Computed values

DFT-PBE gives LaPb2NbO6 (Amm2) a lattice parameter a of 8.045 Å, a b-axis lattice constant of 6.575 Å, a cell parameter along the c axis of 7.062 Å, a density of 6.599 g/cc, an average nearest-neighbor distance of 2.086 Å and a shortest O nearest-neighbour distance of 1.824 Å. DFT-PBE predicts that Rb2SrCaBr6 (P21/c) has an E_form of -2.08 eV per atom. In the lab, TaIr3 (Pm-3m) shows a volume of 14.70 Å³/atom (diffraction). r2SCAN+SOC predicts that L12 TaIr3 (Pm-3m) has an average volume per atom of 14.8 A^3/atom. Measurements on TiO2 (anatase, I41/amd) find a smallest direct gap of 3.5 eV. DFT-HSE06 predicts that TiO2 (P42/nmc) has a calculated min. direct gap of 4.055 eV. DFT-PBEsol predicts that HfSnGe2O8 (P2/m) has an E_form of -2.19 eV per atom. MACE-MPA-0 (machine-learned potential) predicts that Ni4SnSi3 (R3) (remark: without LO-TO splitting) has a maximum zone-center phonon frequency (no LO-TO splitting) of 344 1/cm. DFT-PBEsol gives HfW2Mo3C6 (P3m1) an average volume per atom of 10.6 A^3/atom. GLLB-SC gives SnSi3O8 (Cmmm) (+3.38% shear deformation between [010] and [001]) an electron band mass of 0.41 m₀. SevenNet-0 (machine-learned potential) predicts that Ca2NiVO6 (P4/mmm) has an average volume per atom of 11.1 A^3/atom. In the lab, Ru (P63/mmc) shows a shear modulus of 176 GPa, a Young's modulus of 414 GPa (hcp, 293 K, static), a C11 of 562.6 GPa (hcp, single crystal, 298 K), a C12 of 187.4 GPa (hexagonal, single crystal, 293 K, ultrasonic), a C13 of 167.4 GPa (hexagonal, single crystal, 293 K, ultrasonic) and a C33 of 624.2 GPa (hcp). EAM (force field) gives Ru a Hill shear modulus of 192.4 GPa, a VRH Young's modulus of 506.5 GPa, an elastic constant C11 of 681.4 GPa, an elastic constant C12 of 324.8 GPa, an elastic constant C13 of 334.9 GPa and an elastic constant C33 of 792.1 GPa. PET-OMat-S (machine-learned potential) predicts that B4N3P (Cm) (+1.5% (001) biaxial strain) has an energy relative to the unstrained structure of 6.187 meV/atom and a mean biaxial stress (tension positive) of 8.672 GPa. PET-OMat-S (machine-learned potential) predicts that a free-standing 2D crystal of TaWS2Se2 (in-plane uniaxial ε = +0.8%, ⊥ shortest lattice translation) has an energy relative to the unstrained structure of 0.523 meV/atom and a uniaxial stress (tension positive) of 0.650 N/m. DFT-PBE gives a free-standing 2D crystal of In2Ga2SSe3 (+1.2% in-plane biaxial strain) (remark: doubtful) an EA of 4.71 eV. vdW-DF-cx gives AgAlSeS (I212121) (remark: without LO-TO splitting) a maximum zone-center phonon frequency (no LO-TO splitting) of 431 1/cm. DFT-PBE predicts that Zr6TiTe2 (P-62m) has a frequency of the lowest Γ-point optical mode (negative values denote imaginary frequencies) of 80.75 1/cm. DFT-PBE predicts that ScTaO4 (Cmc21) has a density of 6.127 g/cc, an average nearest-neighbor distance of 1.970 Å, a lattice parameter a of 3.751 Å, a b-axis lattice constant of 15.92 Å, a cell parameter along the c axis of 5.265 Å and an average distance from the Sc site to its 9 nearest neighbors of 2.511 Å. DFT-PBEsol predicts that FePtPdNi (R3m) has an average volume per atom of 13.1 A^3/atom. PBE+D3(BJ) predicts that Bi3SbS3Te3 (R3m) (uniaxial strain ε = +1% along [1-100]) has a mean transverse strain ε_trans of -0.340 %. MACE-MPA-0 (machine-learned potential) predicts that ZnAuScO4 (R3m) has an E_form of -1.66 eV per atom. MACE-MPA-0 (machine-learned potential) gives SnGe (R3m) an average volume per atom of 29.2 A^3/atom. DFT-PBEsol gives SnSiC2 (P3m1) (uniaxial strain ε = -3% along [0001]) a lattice parameter a of 3.340 Å, a cell parameter along the c axis of 15.92 Å, a density of 5.534 g/cc, an average nearest-neighbor distance of 1.961 Å, a shortest Sn nearest-neighbour distance of 2.081 Å and a distance from Sn to its farthest first-shell neighbor of 2.153 Å. DFT-PBEsol gives Mn3FePd3Ni (Imm2) (under uniaxial strain of +3% in the [100] direction, other dimensions fixed) (remark: not the ground state) a DOS near EF (about ±0.2 eV) of 0.818 states/eV per atom, a spin polarization ratio near the Fermi energy of -62.66 %, a max. atomic spin moment ms of 3.715 Bohr magnetons, an energy relative to the unstrained structure of 7.099 meV/atom and a tension-positive uniaxial stress of 5.691 GPa. rSCAN predicts that B31 NiSi (+2.4% (001) biaxial strain) has a DOS near EF (about ±0.2 eV) of 0.223 states/eV per atom. DFT-PBEsol predicts that HgZn5STe5 (P3m1) has a Hill shear modulus of 20.75 GPa, a VRH Young's modulus of 54.71 GPa, an elastic constant C11 of 76.59 GPa, an elastic constant C12 of 38.02 GPa, an elastic constant C13 of 30.95 GPa and an elastic constant C33 of 99.97 GPa.